Calculated properties

Task: estimate the PET-OMat-S (machine-learned potential) result for Zr₂CS MAX phase (#194) (-3% (101̄0) biaxial strain).
Answer: volume 15 Å³ per atom
In the lab, unstrained Zr2CS (P63/mmc) shows a volume of 15.12 Å³/atom (diffraction).

Q: What does rev-vdW-DF2 give for LiTlO (R-3m)?
A: The volume is 16 Å³ per atom.

Task: estimate the PBEsol result for ZnN₆ (zinc nitride) (#5) (+2% uniaxial deformation along [100]).
Answer: volume 14 Å³ per atom

Task: estimate the LDA result for Cu₃Sn intermetallic (#194).
Answer: volume 13 Å³ per atom
Experiment gives Cu3Sn (Cmcm) a volume of 14.28 Å³/atom (293 K, diffraction).

Q: What does r2SCAN give for M'-LuTaO₄ (+1.2% (100) biaxial strain)?
A: The volume is 12 Å³ per atom.
In the lab, unstrained LuTaO4 (P2/c) shows a volume of 11.92 Å³/atom (diffraction).

Q: What does mBEEF give for Ba2GaNbO6 (Fm-3m)?
A: The volume is 13 Å³ per atom.

Task: estimate the r²SCAN+rVV10 result for K2PbSe2O8 (R-3m).
Answer: volume 15 Å³ per atom

Task: estimate the WC result for delta′-NbN.
Answer: volume 11 Å³ per atom
Measurements on it find a volume of 10.55 Å³/atom (diffraction).